Calculated properties

Within r2SCAN+U+rVV10, GdCuO2 in R-3m is found to have a crystal density of 6.60 g/cm^3 and an E_hull (compound itself excluded from the hull) of 30 meV atom⁻¹.
Magnéli phase O11V6 was studied in HSE06, where its total magnetic moment per atom equals 0.47 Bohr magnetons per atom.
When Ca3O7Ti2 (Cmc21) is measured, the band gap is 3.94 eV (single crystal, 300 K, optical absorption) and the density is 3.75 g/cm³ (annealed at 1200 C). Within r2SCANh, layered perovskite Ca3O7Ti2 is found to have a theoretical min. direct gap of 3.81 eV, a crystal density of 3.84 g/cm^3 and an E_hull (compound itself excluded from the hull) of 10 meV atom⁻¹.
Within r2SCAN, Co15La2Li2 in R-3m is found to have a rigidity modulus of 37 GPa and an elastic modulus of 102 GPa.
Within the RPA on the spins' coupling (on r2SCAN+U's orbitals), BaFe4Mn2O11 in Cc is found to have an energy of antiparallel relative to parallel spins in the random phase approximation of -156 meV per magnetic atom.
Bi8S3 in R-3m was studied in HSE06, where its theoretical band gap E_g equals 0.00 eV.
In the lab, FeP (Pnma) shows a density of 6.07 g/cm³ (orthorhombic). Within r2SCAN, MnP-type FeP is found to have a crystal density of 6.36 g/cm^3, an E_hull (compound itself excluded from the hull) of -74 meV atom⁻¹, a cohesive energy of 4.47 eV per atom and an electronic DOS g(E_F) of 0.10 per eV per atom.
CGeMn3 in R-3m was studied in revTPSS, where its crystal density equals 7.59 g/cm^3 and its electronic DOS g(E_F) equals 0.51 per eV per atom.
In2O7V2 in Fd-3m was studied in r2SCAN+U, where its K_0 equals 216 GPa.
NiRh2Se4 in C2/m was studied in r2SCAN, where its ΔH_f equals -0.43 eV per atom.
BiLaSn in P4/nmm was studied in rev-vdW-DF2, where its ΔH_f equals -0.67 eV per atom.
Within r2SCAN, Cd5Se4Te in I-4 is found to have a cell volume per atom of 30.0 Å³ per atom.
Within r2SCAN, the (111) facet of Ca2F8Zr in I-42m is found to have a surface energy γ of 0.60 J m-2.
Within r2SCAN, at 300 K with vibrations, Li3Al2 in R-3m is found to have an equilibrium volume at 300 K (r2SCAN + phonons) of 16.67 Å³ per atom.
Within r2SCAN, InO6Y3 in R-3 is found to have a ΔH_f of -3.36 eV per atom.
Within the RPA on the volume (on r2SCAN's orbitals), CeGeTi in I4/mmm is found to have a RPA equilibrium volume of 22.58 Å³ per atom.
Co3Fe2Th in Cmmm was studied in r2SCAN, where its rigidity modulus equals 41 GPa and its elastic modulus equals 111 GPa.
The (131) surface of Li2HfSe3 in C2/m was studied in r2SCAN+rVV10, where its surface energy γ equals 0.56 J m-2.
Within r2SCAN, La2MnH6 in Fm-3m is found to have a total magnetic moment per atom of 0.06 Bohr magnetons per atom.
GeSc in Fm-3m was studied in r2SCAN, where its cell volume per atom equals 21.0 Å³ per atom.
1T-S2V was studied in r2SCAN+rVV10, where its cell volume per atom equals 17.6 Å³ per atom.
Cs2Mg2Te3 in C2/m was studied in r2SCAN+rVV10, where its K_0 equals 20 GPa.
Mg4Cu in I4/m was studied in r2SCAN, where its ε at σ_max in tension equals 11 % and its ideal tensile strength in the [001] direction equals 2.96 GPa.
BeSiTa2 in P21/m was studied in r2SCAN, where its K_0 equals 216 GPa.
F8PaTl3 in Pm-3m was studied in r2SCAN, where its theoretical band gap E_g equals 3.60 eV.
Within r2SCAN, Mn3Pd5Sn2 in R-3m is found to have a total magnetic moment per atom of 0.86 Bohr magnetons per atom.
Within r2SCAN, SrMg2O3 in Immm is found to have a crystal density of 4.18 g/cm^3 and a cohesive energy of 5.19 eV per atom.
Within r2SCAN+rVV10, the (11-20) facet of Cl8Cs3Nb in P63mc is found to have a surface energy γ of 0.24 J m-2.
Within r2SCAN, GdAuTe2 in P3m1 is found to have a total magnetic moment per atom of 0.00 Bohr magnetons per atom.
Within r2SCAN, the (11-20) facet of Ag6F12V in R-3 is found to have a vacuum work function of 6.22 eV.
InNaS2 in R-3m was studied in r2SCAN, where its ΔH_f equals -1.11 eV per atom.
Within r2SCAN+rVV10, BaSr4O5 in C2/m is found to have a K_0 of 91 GPa.